First-principles data

Q: What does HSE06 hybrid DFT give for TiSiC₂ (space group #156) (+0.5% uniaxial strain along [0001])?
A: The computed min. direct gap is 1.669 eV.

Task: estimate the rSCAN result for SiGe₅N₈ (space group #6).
Answer: computed min. direct gap 3.086 eV

Task: estimate the PBE0 result for wurtzite copper(I) chloride (space group #186).
Answer: computed min. direct gap 2.501 eV
Experimentally, CuCl (F-43m) has a band gap of 3.4 eV (0 K).

Q: What does r2SCAN+rVV10 give for the titanium tin sulfide TiSn₃S₈ (space group #6) (+0.8% biaxial strain in the (001) plane) (remark: doubtful: the gap is so narrow that the bands may be crossed or inverted)?
A: The computed min. direct gap is 0.563 eV.

Task: estimate the HSE06@PBE result for alpha-zirconium nitride bromide.
Answer: computed min. direct gap 3.117 eV

Q: What does HSE06@PBE give for the sodium lanthanum zirconium oxide NaLaZr₂O₆ (space group #44) (+1.2% biaxial strain in the (001) plane)?
A: The computed min. direct gap is 5.830 eV.

Q: What does PBE0 give for GaAl3N4 (space group P3m1) (+0.8% uniaxial strain along [0001])?
A: The computed min. direct gap is 5.520 eV.
Experimentally, Al0.75Ga0.25N (alloy, wurtzite, P63mc) has a band gap of 5.25 eV (film, 300 K, deep-UV photoluminescence).

Q: What does DFT (PBE) give for zinc blende magnesium telluride?
A: The computed min. direct gap is 2.326 eV.
In the lab, it shows a band gap of 3.6 eV.